Ti2Ta2Nb2C3 (C2/m), (001) plane strained biaxially by +1.5%, remaining dimensions unchanged by DFT-PBEsol → calculated band gap 0.0 eV
CdAlCl5 (Immm) by hybrid DFT (HSE06) → calculated band gap 2.9 eV
V3Mn4Ga (Pmmm) by DFT (r2SCAN) (remark: doubtful) → calculated band gap 0.0 eV
NiAu2AgIn2 (R3m) by PBEsol+DMFT → calculated band gap 0.0 eV
CH3BrClF (Pnma) by DD-RSH-CAM → calculated band gap 6.3 eV
LaPdSi2 (Cmcm) by HSE12+SOC → calculated band gap 0.0 eV
Sc2W2BC2 (P1), +1.6% biaxial strain parallel to (001) by hybrid DFT (HSE06) → calculated band gap 0.0 eV
Ga2AlNSb2 (P3m1) by hybrid DFT (HSE06) → calculated band gap 0.0 eV
Nb2WS2Se4 (P3m1) by GFN1-xTB (tight binding) → calculated band gap 0.0 eV
BiAsS (Pnma) by hybrid DFT (HSE06) → calculated band gap 0.0 eV
PdTa2O6 (Cmmm) by DFT (LDA) → calculated band gap 0.0 eV
Ti3GeO (Pm-3m), at the lattice parameters of Ti3PbO by DFT-PBEsol → calculated band gap 0.0 eV
cadmium metastannate (CdSnO3) (R-3c) by WC → calculated band gap 0.8 eV; vs measured: CdSnO3 (perovskite): band gap 3.0 eV
SnAu2InBi (P3m1) by hybrid DFT (HSE06) → calculated band gap 0.0 eV
SrLaAsSe (C2) by TPSSh → calculated band gap 0.7 eV
Ti2Nb3Cu5 (P4/mmm) by rVV10 → calculated band gap 0.0 eV
Sr3Bi2Se4Te2 (R-3m), at the lattice parameters of Sr3Bi2S4Te2 by r2SCAN+D3(BJ) → calculated band gap 1.0 eV
montroydite (HgO) (Pnma) by PBE0 → calculated band gap 2.8 eV; vs measured: band gap 2.19 eV (powder, photoconductivity)
C2N2Te3 (Pnma), +3.6% biaxial strain in the (100) plane by HSE06+D3(BJ) → calculated band gap 2.4 eV
ordered Ga0.5Al0.5As (P-4m2), applied [100]–[001] shear of +5.4% by DFT (LDA) → calculated band gap 0.9 eV
copper germanium sulfide (Cu2GeS3) (Imm2), at 10 GPa by DFT (LDA) → calculated band gap 0.0 eV; vs measured: Cu2GeS3 (Cc) at ambient pressure: band gap 1.59 eV (exciton photoluminescence)
Mg3BN3 (P4/mmm), +0.75% biaxial strain in the (100) plane by M11 → calculated band gap 6.2 eV
GeSi3C3Sn (P3m1), -1% uniaxial strain along [0001] by M06-SX → calculated band gap 0.0 eV
GeSn2S4Se2 (C2/m), at the lattice parameters of HfSn2S4Se2 by HSE06+D3 → calculated band gap 1.5 eV
SnPtS4 (P3m1), -3% biaxial strain parallel to (0001) by B3LYP → calculated band gap 2.1 eV
tin(II) iodide (SnI2) (Pnma) by GW (G0W0@LDA) → calculated band gap 2.8 eV; vs measured: SnI2 (C2/m): band gap 2.4 eV
TiCo4Ni3 (I4/mmm), at 9 GPa by DFT-PBEsol → calculated band gap 0.0 eV
Ta2P3 (C2/m) by DFT (r2SCAN) → calculated band gap 0.0 eV
Na2AlF5 (Immm) by DFT-PBEsol → calculated band gap 6.4 eV
VCo3 (Pm-3m) by DFT (LDA) → calculated band gap 0.0 eV
C10H8Br2F2N2Pd (P-1) by hybrid DFT (HSE06) → calculated band gap 3.8 eV
C10H9BrClNO2 (P21) by r2SCANh → calculated band gap 4.9 eV